DFT results

PtB (space group I4/mmm) (sheared by +5.4% between the [110] and [001] axes) was studied in HSE06 hybrid DFT, where its density of states N(E) averaged over approximately EF ± 0.2 eV equals 0.073 states/eV per atom. GaAlSe2 (space group P-6m2) was studied in HSE06+BSE, where its 50th-percentile optical transition energy equals 4.990 eV. Rb2SI4 (space group I4/mmm) was studied in TASK, where its electron effective mass equals 0.80 m₀. Within HSE06 hybrid DFT, ScTaPt4Ga2 (space group P-6m2) (at 9 GPa) is found to have a calculated band-gap energy of 0.0 eV. Ga7AlTeSe7 (space group P3m1) (+0.5% uniaxial strain along [1-100]) was studied in r2SCAN+D3(BJ), where its atomic volume equals 25 Å^3/atom. Within WC, NbWAgCu (space group Pmm2) is found to have a calculated band-gap energy of 0.0 eV. Within EAM (force field), Co2Ag3Cu3 (space group Amm2) is found to have a min. optical phonon freq. at Γ (imag. as negative) of 75.40 cm⁻¹. Within OFR2, TiCr5Al2 (space group P-4m2) is found to have an enthalpy of formation of 0.0 eV/atom. CuMoFe2Pt4 (space group P4/mmm) was studied in HSE06 hybrid DFT, where its calculated band-gap energy equals 0.0 eV. Within PET-OMat-S (machine-learned potential), FePt3Ni3 (space group R3m) is found to have a K0 of 208 GPa. RbLiGeF6 (space group P312) ((11-20) biaxial strain, ε = +1%) was studied in GGA-PBEsol, where its 50th-percentile optical transition energy equals 15.22 eV, its energy difference ΔE with respect to the unstrained lattice equals 0.087 meV/atom and its half-trace of the in-plane stress tensor (compression negative) equals 0.473 GPa. Within BEEF-vdW, C2As2F12N2Te4 (space group P21/c) (at 2 GPa) (remark: doubtful) is found to have an electron effective mass of 2.14 m₀. Within MACE-MPA-0 (machine-learned potential), TaCoNiAl5 (space group Pmm2) is found to have a Voigt–Reuss–Hill shear modulus of 70.04 GPa, a Hill Young's modulus EH of 181.3 GPa, a Poisson's ratio (Hill) of 0.294, a longitudinal wave velocity of the polycrystalline aggregate of 6.102 km/s, an aggregate shear-wave velocity VS of 3.294 km/s and an elastic Debye temperature θD of 454.9 K. CrPdP (space group P-62m) (spins parallel) was studied in OFR2, where its atomic volume equals 14 Å^3/atom. CoPt4Zn (space group P4/mmm) was studied in r2SCAN meta-GGA, where its density of states N(E) averaged over approximately EF ± 0.2 eV equals 0.595 states/eV per atom, its electron spin polarization in an energy window around EF equals -39.72 %, its highest spin magnetic moment among all atomic sites equals 2.247 Bohr magnetons and its orbital moment of the most magnetic element equals 0.060 Bohr magnetons. Within r2SCAN meta-GGA, Pu2C3-type Y2C3 (pressure: 8 GPa) is found to have an atomic volume of 13 Å^3/atom. tetradymite-type Bi2Se2Te (uniaxial strain ∥ [0001]: +2.4%) was studied in HSEsol, where its calculated lowest direct bandgap equals 1.413 eV and its 50th-percentile optical transition energy equals 2.885 eV. Experimentally, unstrained Bi2Se2Te (alloy, R-3m) has a band gap of 0.25 eV (ARPES at 10-80 K). Within OFR2, ReNCl (space group P4/nmm) is found to have a density of states N(E) averaged over approximately EF ± 0.2 eV of 0.551 states/eV per atom, an electron spin polarization in an energy window around EF of -5.78 % and a highest spin magnetic moment among all atomic sites of 0.728 Bohr magnetons. V2RhPt (space group Cmmm) was studied in r2SCAN meta-GGA, where its enthalpy of formation equals -0.5 eV/atom. LaTaN2O (space group Fmmm) was studied in MACE-MPA-0 (machine-learned potential), where its enthalpy of formation equals -2.0 eV/atom. Within GGA-PBEsol, Mn4PAs3 (space group Pm) (uniaxial strain ∥ [001]: +2.4%) is found to have a net magnetic moment μ of 0.8 μB/atom. Sr2MnF6 (space group Cmce) (on the lattice of Sr2CuF6) was studied in GGA-PBEsol, where its nearest-neighbor distance averaged over all atoms equals 2.227 Å and its average of the 4 shortest interatomic distances from the Mn site equals 2.052 Å. C11b NbSi2 (space group I4/mmm) (sheared by +4.5% between the [100] and [001] axes) was studied in vdW-DF-cx, where its calculated band-gap energy equals 0.0 eV. In experiments on unstrained NbSi2 (P6222), the band gap is 0 eV (a metal, no gap). Cs2SCl4Br2 (space group I4/mmm) was studied in GGA-PBEsol, where its reciprocal of the direction-averaged inverse hole effective mass equals 2.066 m₀, its Voigt–Reuss–Hill shear modulus equals 6.71 GPa, its Hill Young's modulus EH equals 16.93 GPa, its C11 equals 23.04 GPa and its C12 equals 5.91 GPa. Within HSE06 hybrid DFT, CsInZnSe2 (space group Cmme) is found to have an atomic volume of 35 Å^3/atom. Within GGA-PBEsol, La2NiCuSi4 (space group Amm2) (-1.2% biaxial strain in the (001) plane) is found to have a density of states N(E) averaged over approximately EF ± 0.2 eV of 0.285 states/eV per atom, an energy difference ΔE with respect to the unstrained lattice of 2.936 meV/atom and a half-trace of the in-plane stress tensor (compression negative) of -2.233 GPa. CrSCl (space group P3m1) (pressure: 4 GPa) was studied in PBEsol+DMFT, where its calculated band-gap energy equals 1.4 eV. NaCaLuH6 (space group P-6) ((11-20) biaxial strain, ε = +0.8%) was studied in MN15, where its calculated lowest direct bandgap equals 6.536 eV. Within HSE06 hybrid DFT, Zr3Pd4In2 (space group P-3m1) (pressure: 3 GPa) is found to have a density of states N(E) averaged over approximately EF ± 0.2 eV of 0.365 states/eV per atom. Ag3TlGa2S6 (space group I-4) was studied in GGA-PBEsol, where its min. optical phonon freq. at Γ (imag. as negative) equals 29.91 cm⁻¹. Ru9Co (space group P-6m2) was studied in N12, where its density of states N(E) averaged over approximately EF ± 0.2 eV equals 0.911 states/eV per atom, its electron spin polarization in an energy window around EF equals -3.84 % and its highest spin magnetic moment among all atomic sites equals 1.072 Bohr magnetons. Li3YBi2 (space group P-3m1) was studied in GGA-PBEsol, where its atomic volume equals 22 Å^3/atom.